How well do first-principles methods describe CuSeO3 (P21/c)?

Néel temperature
- lab: 8 K (by magnetic susceptibility, on a single crystal)
- calculated, r2SCAN+U: 13 K

Volume
- lab: 13.36 Å³/atom (diffraction)
- calculated, r²SCAN: 13.53 Å³/atom
- calculated, r2SCAN+U: 13.48 Å³/atom